DFT results

When MgAl4As4Te (space group #4) is calculated with DFT-r2SCAN, the formation energy from the elements is -0.7 eV/atom.

When the nickel phosphide NiP2 (space group #61) is calculated with DFT-r2SCAN, the formation energy from the elements is -0.4 eV/atom. Measurements on NiP2 (C2/c) find a formation enthalpy of -129 kJ/mol (powder, thermochemical tables).

When the magnesium mercury sulfide MgHg4S5 (space group #119) is calculated with r2SCAN+rVV10, the formation energy from the elements is -0.5 eV/atom.

When Sr24MoSi7O8 (space group #6) is calculated with r2SCAN+rVV10, the formation energy from the elements is -1.4 eV/atom.